CsCr5Se8 in C2/m, at 1.5 GPa by r2SCAN -> maximum spin magnetic moment on a single atom 3.177 μB
MgV2O4 in I41/amd by r2SCAN -> maximum spin magnetic moment on a single atom 1.755 μB; vs lab value: ordered moment = 0.7 μB (for V, neutron diffraction)
La₃FeO₆ in Cmc2₁, AFM, alternating (001) planes by LAK -> maximum spin magnetic moment on a single atom 3.952 μB
OsS2Br12 in C2/m by rVV10 -> maximum spin magnetic moment on a single atom 1.215 μB
K₂MnGeF₆ in R-3 by DD-RSH-CAM -> maximum spin magnetic moment on a single atom 4.717 μB
C₆H₂₃N₃NiO₇S in P-1 by HSE06 -> maximum spin magnetic moment on a single atom 1.732 μB
Mn₆S₃SeTe₂ in Cm by HSE06 -> maximum spin magnetic moment on a single atom 4.557 μB
Mg2Mn2S3Se in Cm, +3% uniaxial strain along [001] by MS2 -> maximum spin magnetic moment on a single atom 4.353 μB
MnBeZn₂S₄ in I-42m by r2SCAN -> maximum spin magnetic moment on a single atom 4.364 μB, median of the optical transition energies 6.956 eV
Ni₂Ti₃O₈ in C2/m by TASK -> maximum spin magnetic moment on a single atom 1.685 μB
Mg6MnO8 in Fm-3m, +0.5% uniaxial strain along [001] by LDA -> maximum spin magnetic moment on a single atom 2.655 μB
CsUF₆ in R-3 by revM06 -> maximum spin magnetic moment on a single atom 1.068 μB
V₂CrGaO₆ in R3 by PBEsol+SOC -> maximum spin magnetic moment on a single atom 2.353 μB, largest orbital moment magnitude on any atom 0.044 μB
PbReF6 in R-3m by DD-RSH-CAM -> maximum spin magnetic moment on a single atom 1.873 μB
Co₄NiVS₈ in R3m, (0001) plane strained biaxially by +1% by r2SCAN -> maximum spin magnetic moment on a single atom 2.160 μB, strain energy 2.194 meV per atom, ⟨σ∥⟩ (tension positive) 2.381 GPa
alpha-Fe₂O₃ in R-3c, P = 10 GPa by HSE06 (remark: doubtful: the result may owe much to the strain of another method's geometry) -> maximum spin magnetic moment on a single atom 0.994 μB; vs lab value: Fe2O3 (α, R-3c) at ambient pressure: ordered moment = 4.9 μB (for Fe, 4.2 K)
MnIr₃Al₂ in P-3m1, magnetic configuration: parallel by r2SCAN -> maximum spin magnetic moment on a single atom 3.804 μB
SrOsF₆ in R-3 by PBEsol -> maximum spin magnetic moment on a single atom 1.147 μB
CrAsS4 in C2/m, started as C2/m (form 1) by HSE06 -> maximum spin magnetic moment on a single atom 2.927 μB
VCdBr4 in C2/m, spins 120° spiral by HSE06+D3(BJ) -> maximum spin magnetic moment on a single atom 2.672 μB, energy relative to the ferromagnetically initialized solution 0.904 meV per V atom
TiVHf₂S₈ in P-3m1 by r2SCAN+D3(BJ) -> maximum spin magnetic moment on a single atom 1.263 μB
NaHoS₂ in R-3m by PBEsol+SOC (remark: not the ground state) -> maximum spin magnetic moment on a single atom 3.637 μB, largest orbital moment magnitude on any atom 3.847 μB
C₄H₁₂Br₄CuN₂ in C2/c, P = 3 GPa by MS0 -> maximum spin magnetic moment on a single atom 0.535 μB
CrMnSb₂O₈ in Cmmm, sheared by +1.5% between the [010] and [100] axes by HSE06 -> maximum spin magnetic moment on a single atom 3.769 μB
RbCrTe₂O₈ in P-3 by r2SCAN -> maximum spin magnetic moment on a single atom 2.808 μB
L12-ordered CoPt₃, +1.5% [110] uniaxial strain, lateral dimensions fixed by PBEsol -> maximum spin magnetic moment on a single atom 1.935 μB, axial stress under uniaxial loading (tensile positive) 5.887 GPa; vs lab value: unstrained CoPt3 (Pm-3m): ordered moment = 1.64 μB (for Co, polarized neutron diffraction)
CoPtBr₆ in C2/m, AFM, alternating (001) planes by r2SCAN -> maximum spin magnetic moment on a single atom 2.565 μB
H₄FeO₂Br₂ in C2/m, magnetic configuration: parallel by MVS -> maximum spin magnetic moment on a single atom 3.638 μB
O in P4₂/mnm, P = 4.5 GPa by HSE06+D3 -> maximum spin magnetic moment on a single atom 0.830 μB
Sc3FeO6 in Cmc21 by PBEsol (remark: not the ground state) -> maximum spin magnetic moment on a single atom 3.763 μB, median of the optical transition energies 6.724 eV
FeCuSb₂O₆ in R3 by r2SCAN -> maximum spin magnetic moment on a single atom 4.008 μB, median of the optical transition energies 2.188 eV
LaCr₂AlO₆ in R3 by r2SCAN+rVV10 (remark: not the ground state) -> maximum spin magnetic moment on a single atom 2.543 μB